Simulation summary

r²SCAN+rVV10 gives aluminum selenide in P3m1, #156 a volume of 23 A^3/atom. In experiments on Al2Se3 (Cc), the volume is 24.63 Å³/atom (diffraction).
r²SCAN+D3(BJ) predicts that ordered Hf0.5Zr0.5Se1.5Te0.5 in P3m1, #156 (uniaxial strain ∥ [1-100]: -2.25%) has a volume of 26 A^3/atom.
BEEF-vdW gives potassium bismuth sulfide in P-3m1, #164 a volume of 29 A^3/atom. Experiment gives KBiS2 (R-3m) a volume of 27.18 Å³/atom (293 K, diffraction).
SevenNet-l3i5 (machine-learned potential) predicts that CuCs3F6 in P-1, #2 (pressurized to 2 GPa) (remark: doubtful) has a volume of 20 A^3/atom.
PBEsol predicts that ordered Sr0.5Ca0.5PbTe0.5SeS0.5 in Pm, #6 has a volume of 29 A^3/atom.
PBEsol predicts that ordered HgSe0.75S0.25 in Amm2, #38 (pressurized to 3 GPa) has a volume of 28 A^3/atom.
PBEsol+D3 gives ZnIn2S2Se2 in P1 (at 8 GPa) a volume of 21 A^3/atom.
HSE06 predicts that B20 nickel monosilicide in P2_13, #198 (uniaxial strain ∥ [111]: -1.2%) has a volume of 11 A^3/atom. Measurements on unstrained NiSi (Pnma) find a volume of 12.10 Å³/atom (diffraction).